Calculated properties

With PBE perturbation theory for the electronic part and Born charges, with r²SCAN-D4 force constants, we obtain for SiO2 in the Theta-1 (TON) structure with 1 CF2 groups at bridging sites a static permittivity of 3.50.
With r²SCAN+rVV10, we obtain for perovskite HfSrS3 a volume of 23.0 Å³/atom.
With r2SCAN meta-GGA, we obtain for gunningite (ZnSO4·H2O) a density of 3.36 g/cm³, an energy above competing phases of -26 meV/atom and a cohesive energy of 4.02 eV/atom. When it is measured, the density is 3.2 g/cm³ (monoclinic).
Calculations on marcasite-type OsP2 with r2SCAN meta-GGA yield a volume of 14.8 Å³/atom. In the lab, it shows a volume of 14.45 Å³/atom (120 K, diffraction).